Computed values

formula, symmetry, case, functional, remark, result, lab value
Nb2WS6, "C2/m, no. 12", "sheet, 1-layer", r2SCAN+D3(BJ), doubtful, density of states within about 0.2 eV of the Fermi level 0.335 states/eV per atom, -
ScHfCuGa, "F-43m, no. 216", "(110) surface, thickness t = 9.2 Å", PBEsol, -, work function 4.08 eV, -
cubic BAs, F-43m, -, CAM-B3LYP, -, theoretical widest gap near the Fermi level 4.622 eV; theoretical gap between filled and empty levels 4.622 eV, band gap = 1.81 eV (cubic)
titanium ditelluride, "P6_3mc, no. 186", "sheet, N = 2 layers", LDA, -, work function 5.10 eV, "TiTe2 (1T-CdI2 type, P-3m1): work function = 5.5 eV ((001) face, very-low-energy electron diffraction)"
CaInGe, "P6_3/mmc, no. 194", "neutral In vacancy, cell size N_atoms = 36", HSE12, -, density of states within about 0.4 eV of the Fermi level 0.150 states/eV per atom, -
AgInSSe, I212121, "Tl substituting for In, 1 in 8", MS1, -, theoretical widest gap near the Fermi level 0.406 eV; theoretical gap between filled and empty levels 0.406 eV, -
Ca2Pd2Ga, "C2/c, no. 15", "(010) surface, thickness t = 11.3 Å", r2SCAN, -, mean distance to the nearest neighbour 2.685 Å; distance between the film's outermost nuclei 10.03 Å; shortest distance between two atoms 2.464 Å, -
In9SnBi2, P4/mmm, "neutral Sn-on-Bi antisite, 24-atom cell, from the pure elements", PET-OMAD-S (machine-learned potential), -, formation energy 0.05 eV, -
InAl5N5As, "P3m1, no. 156", "neutral Al vacancy (site 4 of 5), relative to the pure elements, supercell of 36 atoms", LDA, doubtful: it includes the strain energy of another functional's geometry, formation energy 3.71 eV, -
ScInSe2, R3m, -, PBEsol, -, formation energy -1.17 eV per atom, -
Nb3Se4, "P6_3/m, no. 176", "(0001) surface, thickness t = 5.1 Å", vdW-DF-C09, -, theoretical band gap 0.00 eV, "bulk Nb3Se4 (Nb3Te4 type, P63/m): band gap = 0 eV (a metal, no gap)"
BiSbSe3, "Pmn2_1, no. 31", -, HSEsol, -, theoretical smallest direct gap 1.328 eV; hole mass (harmonic mean over directions) 0.811 m_e, -
ordered Rb0.5K0.5CdAs, "P-3m1, no. 164", "(11-20) surface, thickness t = 4.5 Å", r2SCAN, -, electron affinity 1.30 eV, -
InCr4CoSe8, "I-4m2, no. 119", "As substitutional on Se (next to 3 Cr and 1 In), 1/16 substitution", SevenNet-l3i5 (machine-learned potential), -, substitution energy 0.93 eV, -
ordered In0.5Al0.5P0.75Sb0.25, "R3m, no. 160", -, r2SCAN, -, density of states within about 0.4 eV of the Fermi level 0.065 states/eV per atom, -
Li2PbSnS2Se2, "C2, no. 5", "P substitutional on S, 1/8 substitution", r2SCAN, -, net spin moment of the cell 1 μB; largest spin moment on one atom 0.424 μB, -
Sr2Pd4SnSb3, "P-4m2, no. 115", "neutral Pd vacancy (site 1 of 3), relative to the pure elements, supercell of 30 atoms", HSE06, doubtful: it includes the strain energy of another functional's geometry, formation energy 1.59 eV, -
scandium digermanide, "Cmcm, no. 63", -, MACE-MPA-0 (machine-learned potential), -, formation energy -0.58 eV per atom, -
CrCoB, "Fmmm, no. 69", -, LDA, -, density of states within about 0.2 eV of the Fermi level 0.794 states/eV per atom; spin polarisation near the Fermi level -6.27 %; largest spin moment on one atom 0.895 μB, -
Sc3Zr3MnAs2, P31m, "Ta substituting for Zr, 1 in 9", AM05, -, density of states within about 0.4 eV of the Fermi level 1.072 states/eV per atom, -
Zr4CO, "P2/m, no. 10", -, PBEsol, -, bulk modulus 146 GPa, -
CuAu5Sn4, "I4, no. 79", -, PBEsol, -, volume 20.2 Å³ per atom, -
ordered Hf0.5Zr0.5NbSn, "I4mm, no. 107", -, r2SCAN, -, lattice constant a 4.046 Å; lattice constant c 15.43 Å; density 9.110 g/cm³; mean distance to the nearest neighbour 2.893 Å; shortest distance between two atoms 2.861 Å, -
CoAl6Si2, P31m, "Ni substituting for Si, 1 in 12", HSE06, -, density of states within about 0.4 eV of the Fermi level 0.205 states/eV per atom, -